Task: estimate the HSE06 result for ordered Sn$_{0.4}$Ge$_{0.6}$S$_{0.4}$Se$_{0.6}$ (space group R3m) (uniaxial strain ∥ [0001]: -2.25%).
Answer: volume 23.8 Å^3/atom

Q: What does HSE06 give for lutetium pyrogermanate (space group C2/m)?
A: The crystal density is 6.685 g/cm3, the average nearest-neighbour interatomic distance is 1.828 angstrom, the lattice constant a is 6.874 angstrom, the cell length b is 9.055 angstrom, the c lattice constant is 4.962 angstrom and the lattice parameter β (conventional cell) is 102.4 deg.

Task: estimate the LDA result for Ba3V2O8 (space group R-3m) (+1.5% uniaxial strain along [1-100], other dimensions held).
Answer: calculated band gap 3.68 eV
When unstrained Ba3V2O8 (R-3m) is measured, the optical gap is 3.57 eV (powder, diffuse reflectance edge).

Q: What does optPBE-vdW give for AgCl$_5$Na$_4$ (space group R-3m)?
A: The lowest Γ-point phonon frequency excluding acoustic modes (imaginary reported as negative) is 45.36 cm^-1.

Task: estimate the LDA result for I$_6$Mg$_2$Mn (space group C2/m).
Answer: net spin moment 0.56 μB/atom

Task: estimate the rVV10 result for GePdS$_4$ (space group P2/m) (at 8 GPa) (remark: doubtful: it relaxed to a cell whose proportions differ from the given one's by over 8%).
Answer: lowest Γ-point phonon frequency excluding acoustic modes (imaginary reported as negative) 120.5 cm^-1

Task: estimate the BLYP result for ordered Ga$_{0.5}$Al$_{0.5}$BN$_2$ (space group R3m) ((0001) biaxial strain, ε = -1%).
Answer: strain energy 2.955 meV per atom and avg. in-plane stress (+ = tension) -5.245 GPa

Task: estimate the PBEsol result for Ti2NiAu (space group P4mm) (+1.2% biaxial strain in the (100) plane) (remark: without LO-TO splitting).
Answer: ω$_{max}$(Γ) 296 cm^-1

Task: estimate the rVV10 result for Hf$_2$S$_3$Se$_3$Ti (space group P1).
Answer: bulk elastic modulus 38 GPa

Q: What does r2SCAN give for Pb$_3$S$_2$Se (space group C2/c) ((001) biaxial strain, ε = -0.8%)?
A: The volume is 27.4 Å^3/atom.

Q: What does PBEsol give for ordered Hf$_{0.5}$Zr$_{0.5}$GeO$_4$ (space group I-4)?
A: The Voigt–Reuss–Hill shear modulus is 95.75 GPa, the E$_{Hill}$ is 252.2 GPa, the largest normal-mode wavenumber at the simulation cell's Brillouin-zone center is 768.1 cm^-1, the mixing energy relative to ZrGeO$_4$ and HfGeO$_4$ in the I41/a structure is 0.361 meV per atom, the ν$_H$ is 0.317 and the polycrystalline longitudinal sound velocity is 6.999 km s⁻¹.

Task: estimate the r2SCAN0 result for zinc silicon nitride (space group I-42d) ((110) biaxial strain, ε = +2%).
Answer: calculated E$_g$^dir 5.780 eV

Task: estimate the HSE06 result for lithium metaborate (space group Cc).
Answer: calculated E$_g$^dir 7.061 eV
When LiBO2 (P21/c) is measured, the optical gap is 7.56 eV (vacuum-UV transmission cutoff).

Task: estimate the r2SCAN result for hexagonal tantalum diboride ((10-10) biaxial strain, ε = -1.2%).
Answer: volume 9.0 Å^3/atom
Experimentally, unstrained TaB2 (P6/mmm) has a volume of 8.81 Å³/atom (diffraction).

Task: estimate the PBEsol result for As$_3$B$_3$InSb (space group Pm).
Answer: calculated band gap 0.00 eV

Q: What does PBEsol give for HfSiC2 (space group P3m1) (remark: without LO-TO splitting)?
A: The ω$_{max}$(Γ) is 785 cm^-1.